* orthorhombic iron telluride [Cmme, orthorhombic], -1.2% biaxial strain in the (001) plane: rev-vdW-DF2 volume 22 Å³/atom [experiment: unstrained FeTe (P63/mmc): volume = 17.67 Å³/atom (diffraction)]
* tetragonal AuCuSn [I4/mmm, tetragonal], -1.5% biaxial strain in the (110) plane: DFT (PBE) volume 19 Å³/atom
* SnPb3S4 [Cmmm]: SevenNet-l3i5 (machine-learned potential) volume 27 Å³/atom
* TiPtSi2 [P21/m], +2.25% biaxial strain in the (001) plane: DFT (PBEsol) volume 16 Å³/atom
* rhombohedral AgNbO<sub>6</sub>W [R3, rhombohedral]: DFT (PBE) volume 13 Å³/atom
* trigonal S<sub>3</sub>SeZr<sub>2</sub> [P3m1, trigonal]: DFT-LDA volume 22 Å³/atom
* Sr3Ti2RuO9 [P4/mmm]: r2SCAN meta-GGA volume 12 Å³/atom
* monoclinic PdSi<sub>6</sub>Sr<sub>2</sub>Zn [Cm, monoclinic], at 15 GPa: revPBE volume 17 Å³/atom
* beta-BiPd, -0.8% biaxial strain in the (100) plane: SevenNet-l3i5 (machine-learned potential) volume 22 Å³/atom [experiment: unstrained BiPd (Cmc21): volume = 20.90 Å³/atom (diffraction)]
* TaCo2Al [P4/mmm], spins ferromagnetic: DFT (PBEsol) volume 13 Å³/atom
* cubic NiPSc [F-43m, cubic]: DFT-LDA volume 14 Å³/atom
* tetragonal GeSn [I-4m2, tetragonal]: GFN1-xTB (tight binding) volume 20 Å³/atom